Calculated properties

At the GGA-PBEsol level, In substituting for Zn (6-fold site) in Zn2Sn3O8 (P63mc) (1 in 4) shows a lattice constant a of 6.319 Å, a lattice constant c of 9.539 Å, a mean distance from the doped site to its 6 nearest neighbours of 2.206 Å and a change in volume per atom of 4.207 %.
According to GGA-PBEsol, ScAlN₂ (No. 12) has a lattice constant a of 10.03 Å, a lattice constant b of 3.024 Å, a lattice constant c of 5.265 Å, a density of 4.212 g/cm³, a mean distance to the nearest neighbour of 2.094 Å and a β of the conventional cell of 99.47 °.
At the GGA-PBE level, NaLiTa₂O₆ (No. 146) shows a lattice constant a of 5.398 Å and a lattice constant c of 13.88 Å.
According to PBE+D3(BJ), Cl substituting for S (site 2 of 2) in In2SeS (R3m) (1 in 8) has a lattice constant a of 3.980 Å, a lattice constant c of 49.12 Å, a mean distance from the doped site to its 3 nearest neighbours of 2.746 Å and a change in volume per atom of 1.283 %.
According to GGA-PBEsol, KZnAs (No. 194) has a lattice constant a of 4.193 Å and a lattice constant c of 10.11 Å. As measured, it has a = 4.23, c = 10.234 Å (diffraction).
At the GGA-PBEsol level, Mn (manganese) (No. 225) shows a lattice constant a of 3.460 Å, a density of 8.810 g/cm³, a mean distance to the nearest neighbour of 2.447 Å and a mean distance from Mn to its 12 nearest neighbours of 2.447 Å. Experiment gives Mn (α, A12, I-43m) a density of 7.43 g/cm³ (293 K).
At the r²SCAN level, germanium at the gallium position in Cu₂InGaTe₄ (No. 82) (1 out of 4) shows a lattice constant a of 6.154 Å, a lattice constant c of 12.28 Å, a mean distance from the doped site to its 4 nearest neighbours of 2.771 Å and a change in volume per atom of 0.821 %.
According to GGA-PBE, oxygen at the nitrogen position (next to 1 Al, 2 Ga and 1 Sc) in ScGaAl₂N₄ (No. 6) (25% oxygen, +1.6% biaxial epitaxial strain on (001), i.e. {10-10} referred to the hexagonal parent cell) has a lattice constant a of 5.284 Å, a lattice constant b of 3.296 Å, a lattice constant c of 5.542 Å, a mean distance from the doped site to its 4 nearest neighbours of 2.012 Å and a change in volume per atom of -0.431 %.